We ran DFT (PBEsol) on the neutral V$_{\mathrm{Al}}$ defect in Al$_{2}$AgLiSe$_{4}$ (I$\bar{4}$2m, No. 121) (40-atom host supercell) (remark: doubtful: the moment doesn't fit the electron count, so bands are partly filled on this k-mesh) and found that its net magnetic moment of the simulation cell (spin only) is 0.582 Bohr magnetons and its maximum atom-resolved spin moment is 0.046 Bohr magnetons. We ran optB88-vdW on the (11$\bar{2}$0) surface of Ta$_{2}$CN (P$\bar{6}$m2, No. 187) (5.9 Å thick) (remark: doubtful: it includes the strain energy of another functional's geometry) and found that its γ$_{surf}$ is 3.09 J/m2. When Zn$_{2}$HgTe$_{3}$ (Imm2, No. 44) is calculated with MACE-MPA-0 (machine-learned potential), the mean atomic volume is 32.1 Å³ per atom. We ran HSE06 hybrid DFT on a (11-20) film of Ho$_{2}$CF$_{2}$ (around 7 angstroms thick, outermost holmium swapped out for yttrium) and found that its calculated band gap E$_{g}$ is 1.75 eV. We ran r2SCAN+D4+SOC on the neutral H$_{\mathrm{i}}$ defect in La$_{8}$As$_{3}$PSe$_{4}$ (R$\bar{3}$m, No. 166) (32-atom host supercell) and found that its electronic DOS in a window of about ±0.4 eV centered on the Fermi energy is 0.383 states/eV per atom. We ran DFT (PBEsol) on Al$_{2}$Ag$_{2}$Y (P4/nmm, No. 129) and found that its electronic DOS in a window of about ±0.2 eV centered on the Fermi energy is 0.519 states/eV per atom. When the (010) surface of TiRb$_{2}$Br$_{4}$I$_{2}$ (C2/m, No. 12) (15.0 Å thick) is calculated with MS0, the E$_{vac}$ − E$_{VBM}$ is 6.35 eV. We ran DFT-LDA on L21 FeCo$_{2}$Si and found that its electronic DOS in a window of about ±0.4 eV centered on the Fermi energy is 1.269 states/eV per atom, its spin polarisation of the electronic states near the Fermi level is -65.71 % and its maximum atom-resolved spin moment is 2.574 Bohr magnetons. Experimentally, it has an ordered moment of 2.6 μB (L2_1 full Heusler, for Fe, 300 K, XMCD at L2).